With DFT-HSE06, we obtain for RuNb2Ta2(1 1 0) surface in I4/mmm, tetragonal (6.8 Å thick film) a theoretical E_gap of 0.0 eV.

With SOGGA, we obtain for the point defect Sb_Te in Ga2SeTe2 in Cm, monoclinic (substitution level 1/14) a substitution energy of 1.0 eV.

With PET-MAD-S 1.6 (machine-learned potential), we obtain for Y2Sb(0 0 1) surface in P4/nmm, tetragonal (8.4 Å thick film) an E_surf of 0.8 J/m^2.

Experimentally, MgGeO3 (Pbca) has an optical gap of 5.68 eV (polycrystal, 295 K, diffuse reflectance). With DD-RSH-CAM, we obtain for ilmenite-type MgGeO3 in R-3 a theoretical maximum bandgap in the neighbourhood of the Fermi energy of 7.910 eV and a theoretical HOMO-LUMO gap of 7.910 eV.

With rVV10, we obtain for the point defect V_Te⁰ (next to 3 W) in W3TaSe5Te3 in Pm, monoclinic (relative to the pure elements, supercell of 24 atoms) a ΔEf of 2.6 eV.

With DFT-PBEsol, we obtain for the point defect Sb_Ca in CaSr2O3 in Fddd, orthorhombic (substitution level 1/4) (remark: doubtful: two programs disagree under PBEsol) a substitution energy of 5.9 eV.

With DFT-r2SCAN, we obtain for the point defect La_Al⁰ (4-fold site) in Al2Pd2La in P4/nmm, tetragonal (supercell of 30 atoms) a mean density of states in a window of roughly ±0.4 eV centred on EF of 0.652 states/eV per atom.

With DFT-r2SCAN, we obtain for a substitutional vanadium impurity at the silicon site in epsilon-FeSi-type NiSi (substitution level 1/16) a mean density of states in a window of roughly ±0.4 eV centred on EF of 0.427 states/eV per atom.

With SOGGA11, we obtain for Au2Cu3InSn6 in P-3m1 a mean density of states in a window of roughly ±0.4 eV centred on EF of 0.398 states/eV per atom.

Calculations on BiZnSrH(11-20) surface in P3m1, trigonal (9.0 Å thick film) with r2SCAN+D4 yield an E_surf of 0.6 J/m^2.

With DFT (LDA), we obtain for the point defect Rh_Co in CoIrSrSi2 in I-4m2, tetragonal (substitution level 1/5) a mean density of states in a window of roughly ±0.4 eV centred on EF of 0.426 states/eV per atom.

Calculations on ordered AgInTe1.75Se0.25 in P1, triclinic with HSE12s (remark: doubtful: it includes the strain energy of another functional's geometry) yield an energy of mixing ΔE_mix (reference states: AgInTe2 and AgInSe2, both in space group P21) of 2.584 meV/atom.